First-principles data

formula & symmetry & system & experiment & functional & result \\
\hline
monoclinic Co$_{2}$GeSi & #4 & uniaxially strained by -1% along [001] & - & revPBE & density of states within about 0.4 eV of the Fermi level 0.436 states/eV per atom \\
trigonal Cd$_{3}$HgS$_{2}$Se$_{2}$ & #156 & - & - & WC & volume 26.6 Å³/atom \\
tetragonal GeN$_{8}$Si$_{5}$ & #82 & uniaxially strained by -0.75% along [110] & - & HSE06@PBE & calculated smallest direct gap 5.506 eV \\
orthorhombic Ag$_{3}$Sb & #25 & - & volume 18.69 Å³/atom (diffraction) & PET-OMat-S (machine-learned potential) & volume 20.2 Å³/atom \\